{"compound": "Ag3NOF10", "space_group": "P1", "method": "r²SCAN+rVV10", "total magnetic moment per atom [μB per atom]": 0.00}
{"compound": "BaGeSi", "space_group": "No. 156", "method": "r²SCAN", "volume per atom [A^3/atom]": 31.0}
{"compound": "CoSnNb2O8", "space_group": "C2/m", "method": "r²SCAN+U", "elastic shear modulus [GPa]": 83, "E [GPa]": 215}
{"compound": "Sc2CoBe3", "space_group": "No. 166", "method": "r²SCAN", "ΔE_f [eV atom⁻¹]": -0.17}
{"compound": "MgGe2Te2", "space_group": "No. 164", "method": "r²SCAN+rVV10", "total magnetic moment per atom [μB per atom]": 0.00}
{"compound": "LuNi7O12 (310)", "space_group": "No. 204", "method": "r²SCAN", "surface formation energy [J/m^2]": 1.72}
{"compound": "La2Be2SiO7", "space_group": "No. 4", "method": "HSE06", "total magnetic moment per atom [μB per atom]": 0.00}
{"compound": "Na4CaBi2", "space_group": "No. 122", "method": "HSE06+D3", "ΔE_f [eV atom⁻¹]": -0.55}
{"compound": "sodium zinc antimonide", "space_group": "No. 129", "method": "Boltzmann equation in the hybrid HSE06", "off-diagonal fraction κ_OD/κ_L at 300 K from phonon Boltzmann transport at the HSE06 level [%]": 9.00, "HSE06-BTE average phonon linewidth normalized by frequency at 300 K [%]": 4.10}
{"compound": "Cs2Tl2NiSn2Te9", "space_group": "No. 69", "method": "r²SCAN+rVV10", "volume per atom [A^3/atom]": 35.2}
{"compound": "Na3BiSe3", "space_group": "Pnma", "method": "r²SCAN+rVV10", "mass density [g cm⁻³]": 4.62, "energy above the lowest-energy combination of other phases [meV per atom]": 69, "cohesive energy per atom [eV atom⁻¹]": 2.97}
{"compound": "CaTiTa3V2Co2Ru4Sb7", "space_group": "No. 160", "method": "r²SCAN", "total magnetic moment per atom [μB per atom]": 0.00}
{"compound": "TaW2Si6", "space_group": "No. 139", "method": "r²SCAN", "mass density [g cm⁻³]": 9.62, "energy above the lowest-energy combination of other phases [meV per atom]": 26, "cohesive energy per atom [eV atom⁻¹]": 6.10, "DOS at E_F [per eV per atom]": 0.17}
{"compound": "Pd12P2H5", "space_group": "Pmm2", "method": "r²SCAN", "volume per atom [A^3/atom]": 12.0}
{"compound": "AgTe2", "space_group": "P-3m1", "method": "r²SCAN", "transport spin polarization (negative if minority spins dominate) [%]": 0.00, "minimum directional plasma frequency [eV]": 6.42, "ħω_p (largest principal component) [eV]": 7.73, "ρλ [10⁻¹⁶ Ω m²]": 11.2, "(ρλ)_min (best transport axis) [10⁻¹⁶ Ω m²]": 9.3, "highest ρλ among the transport axes [10⁻¹⁶ Ω m²]": 12.4}
{"compound": "ThOsSb3", "space_group": "Pbcm", "method": "revTPSS", "total magnetic moment per atom [μB per atom]": 0.00}
{"compound": "La4O5Te", "space_group": "No. 119", "method": "HSE06", "theoretical band-gap energy [eV]": 2.08}
{"compound": "Ga4Al6BiSb7As2", "space_group": "P1", "system": "(12-3) surface", "method": "r²SCAN", "surface formation energy [J/m^2]": 0.62}
{"compound": "MnSeO4", "space_group": "Cmcm", "method": "HSE06", "ΔE_f [eV atom⁻¹]": -1.17}
{"compound": "Zr2Nb3C4O", "space_group": "R-3m", "method": "PBEsol", "mass density [g cm⁻³]": 7.57, "energy above the lowest-energy combination of other phases [meV per atom]": 81, "DOS at E_F [per eV per atom]": 0.37}
{"compound": "ThNiSn", "space_group": "No. 62", "method": "r²SCAN", "volume per atom [A^3/atom]": 21.9, "lab value": "ThNiSn (F-43m): volume 23.35 Å³/atom (diffraction)"}
{"compound": "Ba2Ge4Te3Se7", "space_group": "No. 9", "method": "r²SCAN+rVV10", "bulk modulus B [GPa]": 29}
{"compound": "NaPTeO5", "space_group": "No. 2", "method": "the Bethe-Salpeter equation (on r²SCAN's bands, from G0W0's gap)", "theoretical excitation energy of the lowest bright exciton (using the G0W0 quasiparticle gap) [eV]": 5.40}
{"compound": "Ni2BeSi3", "space_group": "No. 115", "method": "r²SCAN", "bulk modulus B [GPa]": 167}
{"compound": "Ag2BeGeTe4", "space_group": "No. 82", "method": "r²SCAN+rVV10", "mass density [g cm⁻³]": 5.94, "energy above the lowest-energy combination of other phases [meV per atom]": 1, "cohesive energy per atom [eV atom⁻¹]": 3.20}
{"compound": "HfZr5Ni3", "space_group": "Fmmm", "method": "r²SCAN", "mass density [g cm⁻³]": 8.23, "energy above the lowest-energy combination of other phases [meV per atom]": 9, "cohesive energy per atom [eV atom⁻¹]": 5.72, "DOS at E_F [per eV per atom]": 0.87}
{"compound": "InAl4N5", "space_group": "P21", "method": "r²SCAN+rVV10", "bulk modulus B [GPa]": 197}
{"compound": "WAs2Te2", "space_group": "No. 156", "system": "temperature: 300", "method": "r²SCAN+rVV10", "κ_L along the highest-κ direction at 300 K (r2SCAN, BTE) [W/m·K]": 24.66, "direction-averaged phonon thermal conductivity of the isotopically pure crystal at 300 K from the Boltzmann transport equation with r2SCAN [W/m·K]": 16.75, "four-phonon (4ph) share of scattering among the phonons responsible for heat transport at 300 K from the Peierls–Boltzmann equation in r2SCAN [%]": 11.0, "r2SCAN BTE mean free path Λ_50 at 50% thermal conductivity accumulation at 300 K [nm]": 66.6, "a-axis lattice thermal conductivity at 300 K (r2SCAN, phonon BTE) [W/m·K]": 24.66, "phonon thermal conductivity along b at 300 K from r²SCAN Boltzmann transport calculations [W/m·K]": 24.66}
{"compound": "La4Rh6O19", "space_group": "I23", "system": "double counting: following, bands: r2scan, kelvin: 600", "method": "r²SCAN+DMFT at 600 K, paramagnetic, with an assumed rate for phonons", "DMFT resistivity at 600 K [μΩ-cm]": 552, "thermopower at 600 K from DMFT [μV/K]": 30}
{"compound": "Ca2AuIn8", "space_group": "No. 123", "method": "Eliashberg theory (on r²SCAN's linear response, with PBEsol's spin-orbit correction)", "r2SCAN superconducting coherence length in the clean limit, including any spin-orbit correction [nm]": 381, "λ × mean-squared phonon energy from r2SCAN (SOC correction included, if any) [meV²]": 68, "r2SCAN logarithmically averaged phonon energy ħω_log, with the spin-orbit coupling correction if any [meV]": 7.1}
{"compound": "Cs2TiO3", "space_group": "Cmce", "method": "r²SCAN+U", "elastic shear modulus [GPa]": 14, "E [GPa]": 37}
{"compound": "LiZrSe2", "space_group": "Fd-3m", "method": "r²SCAN, from the optical spectrum", "plasma frequency of the Drude term [eV]": 3.26}